First-principles data

Compound	Space group	Case	Functional	Remark	Result	measured
WSnAl2O8	Cm, monoclinic	-	PET-MAD-S 1.6 (machine-learned potential)	-	bulk modulus 173 GPa	-
LiNa2AsO4	P-6m2, hexagonal	-	PBEsol	doubtful: it includes the strain energy of another functional's geometry	formation energy -1.28 eV/atom	-
Ti4InAlC2	P-6m2	-	PET-OMAD-S (machine-learned potential)	without LO-TO splitting	highest zone-center phonon frequency 657 cm-1	-
Zr2Sc3N3O4	Immm, orthorhombic	-	SevenNet-l3i5 (machine-learned potential)	-	formation energy -2.04 eV/atom	-
GeSb2Se4	-	atomically thin sheet	r²SCAN	doubtful	ionization energy 4.94 eV	-
In4SbN3	P-43m	-	LDA	-	density 6.877 g/cm³; mean distance to the nearest neighbour 2.269 Å; lattice constant a 5.318 Å; mean distance from the N site to its 4 nearest neighbours 2.221 Å	-
rocksalt LiCl	-	-	GW (G₀W₀@PBE)	-	computed smallest direct gap 9.067 eV	optical gap = 8.6 eV (lowest absorption peak)
AgK2I3	P-3m1, trigonal	-	PBEsol	-	shear modulus (Hill average) 4.27 GPa; Young's modulus (Hill average) 11.94 GPa; elastic constant C11 22.74 GPa; elastic constant C12 20.25 GPa; elastic constant C13 15.39 GPa	-
In2Zn3S6	P3m1, trigonal	+1.5% strain applied along the [1-100] axis	rev-vdW-DF2	-	volume 21.9 Å³/atom	unstrained In2Zn3S6 (P3m1): volume = 22.29 Å³/atom (diffraction)
InN	-	(0001) plane strained biaxially by +1.6%	GFN1-xTB (tight binding)	-	volume 17.8 Å³/atom	unstrained InN (P63mc): volume = 15.39 Å³/atom (diffraction)
HfSi3C4	R3m, rhombohedral	-	GFN1-xTB (tight binding)	doubtful: the cell is unstable against strain in DFT	shear modulus (Hill average) 46.86 GPa; Young's modulus (Hill average) 128.4 GPa; elastic constant C11 314.8 GPa; elastic constant C12 103.4 GPa; elastic constant C13 80.22 GPa; elastic constant C33 318.4 GPa	-
Ge5HfN8	Pm	-	PET-MAD-S 1.6 (machine-learned potential)	-	volume 13.1 Å³/atom	-
Si3C2	R3m	-4.5% biaxial strain in the (0001) plane, other dimensions held	LDA	-	density of states within about 0.2 eV of the Fermi level 0.110 states/eV per atom	-
As2Se3	C2/m, monoclinic	-	PBE+D3(BJ)	-	hole mass (harmonic mean over directions) 0.265 m_e	-
NbSe2	-	sheet, +1.2% biaxial strain in its plane	PBE	-	computed band gap 0.00 eV	-
alpha-Zr	P63/mmc	-	LDA	-	density of states within about 0.2 eV of the Fermi level 1.057 states/eV per atom	-